PbCd5S2Se4 (#8) | PBE0 | theoretical E_gap 2.17 eV
MnFe3 (P4/mmm), +2% biaxial strain in the (110) plane | RPBE | DOS near EF (about ±0.2 eV) 1.143 states/eV per atom | mean Fermi velocity ⟨vF⟩ 2.604 10⁵ m/s | DOS spin polarization near EF 50.20 % | max. atomic spin moment ms 2.221 μ_B | total energy per atom referenced to zero strain 5.764 meV per atom | avg. in-plane stress (+ = tension) 4.470 GPa
Ta2NbCo9 (#123) | DFT (LDA) | DOS near EF (about ±0.4 eV) 1.046 states/eV per atom
CaGa2 (#194), +2% biaxial strain in the (0001) plane | DFT-PBEsol | atomic volume 21.0 Å^3/atom
NiPd (#166) | DFT-PBE | net magnetic moment μ 0.53 μ_B/atom
LuFeCrO4 (#160), +3.6% uniaxial strain along [0001], other dimensions held | DFT-PBE | mean nearest-neighbor separation 2.044 Å | distance from oxygen to the closest atom in its first coordination shell 1.989 Å | maximum first-shell O–neighbour separation r_max 2.086 Å
RuVO4 (Cmmm) | DFT-PBEsol | maximum first-shell V–neighbour separation r_max 1.892 Å
rutile MgF2 (P42/mnm) | GW (G0W0 from PBE) | theoretical Eg^dir 11.14 eV; vs expt.: band gap = 12.0 eV
rock-salt lutetium bismuthide, -0.8% uniaxial strain along [111] | PBEsol+D3(BJ) | DOS near EF (about ±0.2 eV) 0.153 states/eV per atom | mean Fermi velocity ⟨vF⟩ 8.076 10⁵ m/s | total energy per atom referenced to zero strain 0.411 meV per atom | σ (uniaxial, tension positive) -0.532 GPa
La2Ni5Cu5 (#38) | DFT-PBE | atomic volume 15.1 Å^3/atom
Heusler Co2MnGa (Fm-3m), +1.5% uniaxial strain along [110] | PW91 | net magnetic moment μ 1.03 μ_B/atom; vs expt.: unstrained Co2MnGa (L21, Fm-3m): saturation moment per atom = 1.01 μB (spontaneous magnetisation at 4.2 or 5 K)
Li2LuInO4 (I-4m2) | DFT (r2SCAN) | GH 39.33 GPa | E_VRH 104.5 GPa | second-order elastic constant C11 200.0 GPa | second-order elastic constant C12 187.3 GPa | second-order elastic constant C13 76.56 GPa
NbRhCoAg (#47), +1% biaxial strain in the (001) plane | PET-MAD-S 1.6 (machine-learned potential) | total energy per atom referenced to zero strain 2.291 meV per atom | avg. in-plane stress (+ = tension) 2.589 GPa
Cu3In (#164) | PW91 | mean Fermi velocity ⟨vF⟩ 8.583 10⁵ m/s
fluorite-type stannic oxide | DFT-PBEsol | GH 63.06 GPa | E_VRH 171.9 GPa | second-order elastic constant C11 507.5 GPa | second-order elastic constant C12 59.17 GPa | second-order elastic constant C44 16.67 GPa | VRH Poisson's ratio 0.363; vs expt.: SnO2 (P42/mnm): shear modulus = 101.7 GPa, Young's modulus = 233 GPa, Poisson's ratio = 0.29 (298 K)
magnesium telluride (#194), at 8 GPa | GW (G0W0 from PBE) | theoretical E_gap 1.71 eV; vs expt.: MgTe (phase not stated) at ambient pressure: band gap = 3.5 eV (approximate)
MgCdZnO3 (#156) | GW (G0W0 from PBE) | theoretical Eg^dir 2.406 eV
Ag2In (#194) | PET-OMat-S (machine-learned potential) | atomic volume 19.8 Å^3/atom
CaZnF4 (#123) | PET-MAD-S 1.6 (machine-learned potential) | atomic volume 11.8 Å^3/atom; vs expt.: CaZnF4 (I41/a): volume = 13.00 Å³/atom (diffraction)
Li3Ag3Sn2 (#160), +1% uniaxial strain along [1-100], other dimensions held | PBE+D3 | DOS near EF (about ±0.2 eV) 0.253 states/eV per atom
BST50 (#8) | DFT (r2SCAN) | atomic volume 12.5 Å^3/atom
La2FeAlO6 (#123), at 12 GPa | DFT (LDA) (remark: doubtful) | net magnetic moment μ 0.23 μ_B/atom
NiFe (#187), -2.4% uniaxial strain along [1-100] | DFT-PBEsol | cell length a 2.436 Å | length of lattice vector c 4.069 Å | crystal density 8.926 g/cc | mean nearest-neighbor separation 2.436 Å | distance from iron to the closest atom in its first coordination shell 2.436 Å | maximum first-shell Fe–neighbour separation r_max 2.506 Å; vs expt.: unstrained NiFe (tetrataenite, P4/mmm): density = 8.275 g/cm³ (calculated from cell)
W4Se3Te5 (#156) | rev-vdW-DF2 | crystal density 9.458 g/cc | mean nearest-neighbor separation 2.647 Å | cell length a 3.447 Å | average W-site bond length (6 nearest neighbors) 2.667 Å